Simulation summary

formula, space group, case, measured, functional, remark, theoretical band gap [eV]
KCaI2Br, P1, +1% biaxial strain in the (001) plane, -, DFT-HSE06, -, 5.06
cubic double perovskite Sr2AlNbO6, -, -, -, AM05, -, 3.04
tetragonal HfZr2Ni, "P4/mmm, tetragonal", lattice fixed to that of HfZr2Pd, -, HISS, -, 0.00
monoclinic RbK3Zn2As2H2, "Pm, monoclinic", [001] axis strained uniaxially by -3.6%, -, evGW@r²SCAN, -, 3.22
orthorhombic HfTi2V6Mn3, "Immm, orthorhombic", -, -, r²SCAN-L, -, 0.00
WTa5C6, C222, -, -, r²SCAN+SOC, -, 0.00
hexagonal NbIrCo, "P63/mmc, hexagonal", at 8 gigapascals, -, DFT-HSE06, -, 0.00
tetragonal CdCu2SiSe4, "I-42m, tetragonal", -, -, HISS, -, 2.09
monoclinic Cd2HgSe3, "Cc, monoclinic", "under biaxial strain of +1.5% in the (001) plane, other dimensions fixed", -, HSEsol, -, 0.77
tetragonal Li2AgZn, "P4/mmm, tetragonal", at 6 gigapascals, -, DFT-HSE06, -, 0.00
Ba9Te2Se, C2/m, -, -, DFT-PBEsol, -, 0.00
monoclinic AgSbS, "C2/m, monoclinic", at 1.5 gigapascals, -, HSEsol, doubtful: this method may have relaxed the cell to another structure than the given one, 0.57
Ba2MoZnN, P4/mmm, -, -, BEEF-vdW, -, 0.00
trigonal Al6P3AsSb2, "P3m1, trigonal", -, -, mBEEF, -, 0.68
tetragonal NaHS, "I4/m, tetragonal", -1.2% (001) biaxial strain, -, DFT (LDA), -, 2.68
orthorhombic Li2SiS3, "Cmc21, orthorhombic", -, -, DSH, -, 5.08
orthorhombic Pb3CdSSe3, "Imm2, orthorhombic", +1% (001) biaxial strain, -, HSE12, -, 1.59
GaAl3NAs3, R3m, -, -, DFT-HSE06, -, 0.00
monoclinic Pb2CaMoO6, "C2/m, monoclinic", -, -, HISS, -, 2.72
tetragonal MgCdS2, "I41/amd, tetragonal", -, -, WC, -, 0.77
orthorhombic AuC2N3, "Cmcm, orthorhombic", -, -, DSH, -, 4.69
trigonal CsZnBiBr6, "P312, trigonal", lattice fixed to that of CsCdBiBr6, -, HISS, -, 4.46
rhombohedral LaGaO3, "R-3c, rhombohedral", -, LaGaO3 (Pnma): band gap 4.4 eV, DFT-PBEsol, -, 3.69
ZrAlC, P4/nmm, -, -, DFT-HSE06, -, 0.00
orthorhombic AlB2PAs2, "Imm2, orthorhombic", [010] axis strained uniaxially by -2%, -, GW (G0W0@PBE), -, 1.22
PtNi3Ge2, P4mm, -, -, DFT (LDA), -, 0.00
GaAl4N2P3, I-4m2, -1.6% biaxial strain in the (001) plane, -, SG4, -, 0.00
tetragonal RhSn2, "I4/mcm, tetragonal", +2% (001) biaxial strain, "unstrained RhSn2 (C16, I4/mcm): band gap 0 eV (a metal, no gap)", PBEsol+DMFT, -, 0.00
face-centered cubic Pd, -, -1.6% (110) biaxial strain, "unstrained Pd (Fm-3m): band gap 0 eV (a metal, no gap)", mBEEF, -, 0.00
orthorhombic SnSiO4, "Cmmm, orthorhombic", +1.5% [001]/[010] shear strain, -, DFT-HSE06, -, 4.10
orthorhombic GaAlS2, "Pnma, orthorhombic", -, -, DFT-HSE06, -, 1.92
tetragonal ZrAuAg2, "I-4m2, tetragonal", -, -, WC, -, 0.00